Calculated properties

Formula & Symmetry & Case & Method & Remark & Result & measured \\
\hline
tetragonal CoIrAg & I4mm, No. 107 & - & WC & - & DOS near E_F (about ±0.2 eV) 1.205 states/eV per atom; mean Fermi speed 2.663 10⁵ m/s; spin polarization near the Fermi level -8.24 %; maximum local spin moment 1.541 Bohr magnetons & - \\
cubic Ti₃W₅ & Im3̄m, No. 229 & - & DFT-LDA & - & DOS near E_F (about ±0.2 eV) 1.210 states/eV per atom; Hill-averaged shear modulus G_H 63.35 GPa; Hill Young's modulus E_H 175.0 GPa; elastic stiffness coefficient c11 341.4 GPa; elastic stiffness coefficient c12 199.0 GPa; elastic stiffness coefficient c44 58.59 GPa & - \\
tetragonal WPtAg & P4/nmm, No. 129 & - & optB88-vdW & - & calculated energy gap 0.00 eV & - \\
tetragonal ZnAl₆SiN₈ & P4̄2m, No. 111 & - & DFT (PBEsol) & - & conduction-band effective mass 0.47 mₑ & - \\
tetragonal CuSiP₂ & I4̄2d, No. 122 & - & PET-MAD-S 1.6 (machine-learned potential) & - & average volume per atom 17.7 A^3/atom & - \\
CaAuO2 & C2/m & - & DFT (PBEsol) & - & average volume per atom 13.8 A^3/atom & - \\
monoclinic SnSeS₄ & P2/m, No. 10 & - & rVV10 & - & softest optical mode frequency at q = 0 (negative if unstable) -47.84 cm⁻¹ & - \\
rhombohedral Cu₃VSe₃Te & R3m, No. 160 & - & AM05+U & - & average volume per atom 22.7 A^3/atom & - \\
rhombohedral ZnSnSe₃ & R3̄, No. 148 & - & DFT (r2SCAN) & - & density 5.429 g cm⁻³; average nearest-neighbor distance ⟨d_NN⟩ 2.453 Å; unit-cell edge length a 6.692 Å; c 19.92 Å; Se-site bond length averaged over the 4 nearest neighbours 2.880 Å & - \\
PtAgZn2 & Fm-3m & - & PET-OMAD-S (machine-learned potential) & - & softest optical mode frequency at q = 0 (negative if unstable) 106.4 cm⁻¹ & - \\
monoclinic Rb₄HClBr₂ & P2/m, No. 10 & ε_[001] = -1%, uniaxial & DFT (r2SCAN) & - & softest optical mode frequency at q = 0 (negative if unstable) 34.70 cm⁻¹ & - \\
monoclinic NaLiAu₂Pb₂Te₄ & P2, No. 3 & ε_[100] = -2%, uniaxial & DFT (PBEsol) & - & average volume per atom 29.2 A^3/atom & - \\
hexagonal La₂PdCuGe₂ & P6̄m2, No. 187 & - & DFT (r2SCAN) & doubtful: two programs disagree under PBEsol & bulk resistivity × MFP, c direction 331.4 10⁻¹⁶ Ω m² & - \\
NaLa2CsTe4 & P2/m & - & B3LYP & - & calculated minimum direct band gap 2.787 eV; Hill-averaged shear modulus G_H 12.11 GPa; Hill Young's modulus E_H 30.98 GPa; Voigt-Reuss-Hill Poisson ratio ν_VRH 0.280; polycrystalline longitudinal elastic wave velocity v_l 2.928 km/s; transverse sound velocity v_t of the polycrystalline aggregate 1.620 km/s & - \\
orthorhombic LuGeBi & Cmcm, No. 63 & - & DFT (r2SCAN) & - & formation enthalpy -0.48 eV per atom & - \\
tetragonal HfPdZnSi₂ & I4̄m2, No. 119 & - & r2SCAN-L & - & formation enthalpy -0.38 eV per atom & - \\
KTlO & R-3m & - & r2SCAN+D3(BJ) & - & formation enthalpy -0.93 eV per atom & - \\
hexagonal PdAl₂ & P6̄2m, No. 189 & - & hybrid DFT (HSE06) & - & softest optical mode frequency at q = 0 (negative if unstable) 18.63 cm⁻¹ & - \\
orthorhombic ordered GaP₀.₅As₀.₅ & Pmc2₁, No. 26 & - & B3PW91 & - & calculated energy gap 2.14 eV & GaP0.5As0.5 (alloy, F-43m): band gap = 2.0 eV (300 K) \\
tetragonal Ag₂CdSnTe₄ & I4̄2m, No. 121 & - & DFT (PBEsol) & - & Hill-averaged shear modulus G_H 13.37 GPa; Hill Young's modulus E_H 36.48 GPa; elastic stiffness coefficient c11 55.37 GPa; elastic stiffness coefficient c12 39.27 GPa; elastic stiffness coefficient c13 39.29 GPa; elastic stiffness coefficient c33 55.00 GPa & - \\
cubic HfPtNiIn & F4̄3m, No. 216 & - & DFT (PBEsol) & - & elastic stiffness coefficient c44 75.04 GPa; Voigt-Reuss-Hill Poisson ratio ν_VRH 0.396 & - \\
Rb2GeClBr3 & Immm & - & DFT (PBEsol) & without LO-TO splitting & maximum zone-center phonon frequency (no LO-TO splitting) 126 cm⁻¹ & - \\
tetragonal W₈Al₃B & P422, No. 89 & - & DFT (PBEsol) & - & bulk modulus B 261 GPa & - \\
Li2GeSe2Te & Imm2 & - & PET-OMAD-S (machine-learned potential) & - & bulk modulus B 27 GPa & - \\
monoclinic Mg₂CdZnSe₄ & Cm, No. 8 & - & DFT (r2SCAN) & - & average volume per atom 26.0 A^3/atom & - \\
orthorhombic Ir₂AgZn₃ & Cmmm, No. 65 & - & PET-OMAD-S (machine-learned potential) & - & formation enthalpy -0.16 eV per atom & - \\
B2NP & P3m1 & - & MN12-L & doubtful: the gap is so narrow that the bands may be inverted & directional harmonic mean hole mass ⟨1/m_h*⟩⁻¹ 0.292 mₑ & - \\
rhombohedral CdLaLuSiO₆ & R3, No. 146 & - & DD-r2SCANH & - & calculated minimum direct band gap 6.591 eV & - \\
cubic Mn₃Pt & Pm3̄m, No. 221 & - & hybrid DFT (HSE06) & doubtful & maximum zone-centre phonon frequency ω_max of the modelled cell 299.8 cm⁻¹ & - \\
orthorhombic InAlPSb & Pmm2, No. 25 & lattice fixed to that of InGaPSb & hybrid DFT (HSE06) & - & calculated energy gap 0.92 eV & - \\
cubic Sn₇Pb & P4̄3m, No. 215 & - & DFT (r2SCAN) & - & DOS near E_F (about ±0.4 eV) 0.087 states/eV per atom; maximum zone-centre phonon frequency ω_max of the modelled cell 180.9 cm⁻¹; mixing energy relative to Sn and Pb in the Fd3̄m structure 13.77 meV atom⁻¹ & - \\
tetragonal CoIr₂NiSi₂ & I4̄, No. 82 & - & PET-OMat-S (machine-learned potential) & - & average volume per atom 13.9 A^3/atom & - \\